Simulation summary

According to r2SCAN+U, BaMn2Fe4O11 in Cc has a mean atomic volume of 10.9 Å^3/atom.

According to HSE06, InAl2N3 in Cmc21 has a mean atomic volume of 11.8 Å^3/atom.

According to r²SCAN, Al1 Sn3 Zr5 in P6$_3$/mcm has a mean atomic volume of 21.5 Å^3/atom. As measured, it has a volume of 21.16 Å³/atom (diffraction).

According to r²SCAN, Fe7 Ni5 in P4/mmm has a mean atomic volume of 11.3 Å^3/atom.

According to r2SCAN+rVV10, As3 Lu1 O9 in Cc has a mean atomic volume of 15.2 Å^3/atom.

At the r²SCAN level, Co1 La1 Sn2 in Cmcm (spin-unpolarized) shows a mean atomic volume of 23.4 Å^3/atom.

At the r2SCAN+U level, Ba2 Mn1 O6 Ti1 in R$\bar{3}$m shows a mean atomic volume of 13.0 Å^3/atom.

At the r²SCAN level, B2 C2 Th1 in P4/mbm shows a mean atomic volume of 11.1 Å^3/atom.

According to r2SCAN+rVV10, C1 Ho2 Te1 in P6$_3$/mmc has a mean atomic volume of 21.6 Å^3/atom.

At the r²SCAN level, Fe8 Ge1 in I4/mmm shows a mean atomic volume of 12.1 Å^3/atom.

According to r²SCAN, Mn2TiGa in P4/mmm has a mean atomic volume of 13.6 Å^3/atom.

At the r²SCAN level, C1 O2 Ti3 in Fddd shows a mean atomic volume of 9.9 Å^3/atom.

According to r²SCAN, Co2 Fe8 Si1 in C2/m has a mean atomic volume of 11.5 Å^3/atom.

According to r²SCAN, Mo1 Nb1 O4 in Cmmm has a mean atomic volume of 11.8 Å^3/atom.

According to r²SCAN, half-Heusler LiCaAs in F-43m has a mean atomic volume of 24.5 Å^3/atom.

At the r2SCAN+rVV10 level, Cd5 Se1 Te4 in P3m1 shows a mean atomic volume of 33.3 Å^3/atom.

According to r²SCAN, Ag1 Al1 Cd2 Se4 in I$\bar{4}$2m has a mean atomic volume of 26.7 Å^3/atom.

At the r²SCAN level, Ca2RhO4 in Cmce shows a mean atomic volume of 12.4 Å^3/atom.

At the r²SCAN level, Co7 Fe3 in C2/m shows a mean atomic volume of 11.2 Å^3/atom.

According to r²SCAN, In3GaO6 in Ia-3 has a mean atomic volume of 12.3 Å^3/atom.

According to r²SCAN, F2 K1 N1 O1 in Pnma has a mean atomic volume of 15.7 Å^3/atom.

According to r²SCAN, Th2N2Te in I4/mmm has a mean atomic volume of 22.2 Å^3/atom. Experimentally, Th2N2Te (I4/mmm) has a volume of 21.81 Å³/atom (diffraction).

At the r²SCAN level, K1 O2 Sm1 in R$\bar{3}$m shows a mean atomic volume of 17.1 Å^3/atom.

At the r²SCAN level, Cu2 Hg1 S3 Se1 Si1 in Cm shows a mean atomic volume of 20.0 Å^3/atom.